Calculated properties

RuPt (space group P-6m2) (P = 2 GPa) was studied in PBEsol, where its cell volume per atom equals 14 Å³ per atom.
Measurements on Pb2OF2 (P42/nmc) find a volume of 19.02 Å³/atom (diffraction). Within r2SCAN+rVV10, Pb<sub>2</sub>OF<sub>2</sub> (space group C2/m) is found to have a cell volume per atom of 19 Å³ per atom.
Within r2SCAN, L12 NbRu<sub>3</sub> (P = 7.5 GPa) is found to have a cell volume per atom of 14 Å³ per atom.
CuAuO<sub>2</sub> (space group R-3m) was studied in r2SCAN, where its cell volume per atom equals 12 Å³ per atom.
Within PBEsol, In<sub>2</sub>GaNAs<sub>2</sub> (space group P3m1) is found to have a cell volume per atom of 22 Å³ per atom.
Experimentally, InP (F-43m) at ambient pressure has a volume of 25.41 Å³/atom (diffraction). Within PBE, wurtzite InP (P = 0.5 GPa) is found to have a cell volume per atom of 26 Å³ per atom.
Mg<sub>2</sub>ScNbO<sub>6</sub> (space group P4/mmm) was studied in PBEsol, where its cell volume per atom equals 12 Å³ per atom.
Within r2SCAN, Zn3S2Se (space group P3m1) is found to have a cell volume per atom of 21 Å³ per atom.
Within PET-OMAD-S (machine-learned potential), TiVMoN<sub>3</sub> (space group P3m1) (P = 1.5 GPa) is found to have a cell volume per atom of 9 Å³ per atom.
In the lab, RbAuC2N2 (C2/c) shows a volume of 22.07 Å³/atom (diffraction). RbAuC2N2 (space group R-3) was studied in revPBE, where its cell volume per atom equals 29 Å³ per atom.
GaAl<sub>2</sub>P<sub>2</sub>Sb (space group P3m1) was studied in PBE, where its cell volume per atom equals 24 Å³ per atom.
Within PBEsol, Al<sub>2</sub>B<sub>3</sub>N<sub>4</sub>Sb (space group Cm) is found to have a cell volume per atom of 10 Å³ per atom.
Si<sub>2</sub>GeSn (space group R3m) was studied in PET-MAD-S 1.6 (machine-learned potential), where its cell volume per atom equals 24 Å³ per atom.
Within MACE-MPA-0 (machine-learned potential), Ag<sub>4</sub>In<sub>2</sub>SnSb (space group Pmm2) (P = 4.5 GPa) is found to have a cell volume per atom of 21 Å³ per atom.
TiV<sub>2</sub>NbS<sub>8</sub> (space group Pm) was studied in PBEsol, where its cell volume per atom equals 18 Å³ per atom.
Ca<sub>2</sub>ZrTiO<sub>6</sub> (space group Fm-3m) was studied in PET-MAD-S 1.6 (machine-learned potential), where its cell volume per atom equals 13 Å³ per atom.